DFT results

compound & symmetry & case & method & remark & result & experiment \\
\hline
SrPbTi$_2$O$_6$ & Fm$\bar{3}$m & - & DFT-PBE & - & theoretical smallest direct gap 1.884 eV & - \\
Mn$_2$AlB$_2$ MAB phase & Cmmm & -1.6% uniaxial deformation along [100] & DFT-PBE & - & volume 9.0 Å³/atom & unstrained Mn2AlB2 (Cmmm): volume = 9.35 Å³/atom (diffraction) \\
Ti2Al3C4 & P63/mmc & on the lattice of Zr2Al3C4 & DFT-PBE & - & density of states within about 0.4 eV of the Fermi level 0.190 states/eV per atom & - \\
NiAu2O4 & I41/a & - & revPBE & doubtful: it includes the strain energy of another functional's geometry & formation energy -0.04 eV/atom & - \\
InGaSb$_2$ & P3m1 & at a pressure of 4.5 GPa & DFT-PBEsol & - & change in volume -7.781 % & - \\
CdI2-type HfSe$_2$ & - & - & DFT-HSE06 & - & theoretical band gap 0.93 eV & band gap = 1.13 eV (CdI2 type, indirect, optical absorption) \\
LiAgB2C2 & P-3m1 & - & DFT-PBE & doubtful: it includes the strain energy of another functional's geometry & formation energy -0.01 eV/atom & - \\
Mn2CoAgSb2 & R3m & - & PET-OMat-S (machine-learned potential) & - & volume 19.2 Å³/atom & - \\